Simulation summary

tetragonal PdO, uniaxial strain ε = +3% along [001] by r2SCAN => E(ε) − E(0) 7.193 meV/atom, axial stress under uniaxial loading (tensile positive) 6.213 GPa
MoN in P6<sub>3</sub>/mmc, uniaxial strain ε = +0.75% along [0001] by r2SCAN => electronic DOS in a window of about ±0.2 eV centered on the Fermi energy 0.352 states/eV per atom, E(ε) − E(0) 1.186 meV/atom, axial stress under uniaxial loading (tensile positive) 5.044 GPa
HfCoNiSi<sub>3</sub> in R3m by HSE06 => lowest optical phonon frequency at Γ (imaginary shown as negative) 117.2 1/cm
BaZnO<sub>2</sub> in P3<sub>1</sub>21, uniaxially strained by -3.6% along [0001], zero transverse strain by PBEsol (remark: without LO-TO splitting) => top zone-centre optical mode 640 1/cm
La<sub>2</sub>AuZnSi<sub>2</sub> in P-6m2 by WC => calculated VBM–CBM gap 0.00 eV
Pb<sub>2</sub>SiO<sub>4</sub> in I4/mmm by HSE06 => V/N 13.2 Å3/atom; vs expt.: Pb2SiO4 (C2): volume = 16.01 Å³/atom (diffraction)
dehydroxylated pyrophyllite (Al2Si4O11) in P-1, +2.25% biaxial strain in the (001) plane by evGW@r2SCAN => calculated VBM–CBM gap 8.27 eV
CdAlGeN<sub>3</sub> in P2<sub>1</sub> by HSE06 => average distance from Ge to its 4 nearest neighbors 1.861 Å
CaInSCl in R3m by rVV10 => V/N 27.9 Å3/atom
YRh<sub>2</sub>GaBC in Fmm2 by PBEsol => electronic DOS in a window of about ±0.4 eV centered on the Fermi energy 0.414 states/eV per atom, max. Γ phonon freq. (computed cell) 1081 1/cm
TaTiN<sub>2</sub> in P31m by LDA (remark: doubtful: it includes the strain energy of another functional's geometry) => formation energy from the elements -1.93 eV/atom
Ta<sub>2</sub>W<sub>4</sub>Mo in R-3m, uniaxial strain ε = +0.8% along [0001] by PBEsol => lowest optical phonon frequency at Γ (imaginary shown as negative) 131.8 1/cm
CuS in P6<sub>3</sub>mc, (0001) in-plane biaxial strain of +2.4%, no out-of-plane cell relaxation by HSE06 => electronic DOS in a window of about ±0.4 eV centered on the Fermi energy 0.685 states/eV per atom, E(ε) − E(0) 10.82 meV/atom, mean biaxial stress (tension positive) 3.789 GPa
HfGeO4 in Cmmm by LDA => lowest optical phonon frequency at Γ (imaginary shown as negative) 124.7 1/cm, ⟨ε<sub>∞</sub>⟩ 4.608, n<sub>avg</sub> (long-wavelength limit, mean over directions) 2.147
BaIrGe<sub>2</sub> in R-3m by PBEsol (remark: without LO-TO splitting) => top zone-centre optical mode 195 1/cm
MgSbO2F in P21/m, +2% uniaxial strain along [001], other dimensions held by rVV10 => lowest optical phonon frequency at Γ (imaginary shown as negative) 84.19 1/cm
Cs<sub>2</sub>Pd<sub>2</sub>PtSe<sub>4</sub> in Fmmm, (010) in-plane biaxial strain of +1.5%, no out-of-plane cell relaxation by PBE0 => calculated VBM–CBM gap 2.54 eV
Ba<sub>2</sub>CaSr<sub>3</sub>F<sub>6</sub> in C2/m by PBEsol => V/N 25.4 Å3/atom
SrPd<sub>2</sub>Au in R-3m by PBEsol => V/N 22.3 Å3/atom
AgCuGa<sub>2</sub>S<sub>2</sub>Te<sub>2</sub> in C2, same cell size and shape as AgCuIn<sub>2</sub>S<sub>2</sub>Te<sub>2</sub> by r2SCAN => lowest optical phonon frequency at Γ (imaginary shown as negative) 24.29 1/cm
AlB<sub>3</sub>N<sub>3</sub>P in R3m by PET-OMat-S (machine-learned potential) (remark: without LO-TO splitting) => top zone-centre optical mode 1135 1/cm
LaCaNiCu in Amm2 by v2-sregTM => calculated VBM–CBM gap 0.00 eV
Y<sub>3</sub>Zn<sub>2</sub>Ga in P4/mmm by GAM => V/N 23.4 Å3/atom
ordered In<sub>0.6</sub>Al<sub>0.4</sub>P in I-4m2, -1% (001) biaxial strain by PBEsol (remark: doubtful) => static dielectric constant 12.3
CdZn<sub>2</sub>HgSeTe<sub>3</sub> in Cm by r2SCAN => average electron effective mass 0.07 m0
As<sub>2</sub>SO<sub>6</sub> in C2/c by r2SCAN (remark: doubtful: two programs disagree under PBEsol) => V/N 13.8 Å3/atom; vs expt.: As2SO6 (P21212): volume = 14.12 Å³/atom (diffraction)
In<sub>2</sub>BiTe in R-3m by OFR2 => V/N 29.4 Å3/atom
ordered TaSi<sub>0.5</sub>Ge<sub>0.5</sub> in Amm2 by PBEsol => polycrystalline longitudinal sound velocity 4.698 km s⁻¹, transverse acoustic velocity v<sub>T</sub> in polycrystalline form 2.241 km s⁻¹, Debye temperature Θ<sub>D</sub> from the average sound velocity 300.0 K
Ru2CuAl in P4/mmm by r2SCAN => V/N 12.9 Å3/atom
InGa<sub>3</sub>As<sub>3</sub>N in Pm by PBEsol => formation energy from the elements -0.21 eV/atom
Y<sub>2</sub>HfO<sub>3</sub> in I4/mmm, same cell size and shape as Y<sub>2</sub>HfN<sub>3</sub> by revTPSS => electronic DOS in a window of about ±0.2 eV centered on the Fermi energy 0.461 states/eV per atom
Cs<sub>2</sub>InBiIBr<sub>5</sub> in P1 by DD-r2SCANH+SOC (remark: doubtful: the k-mesh, or the interpolation on it, may be too coarse) => calculated minimum direct band gap 0.373 eV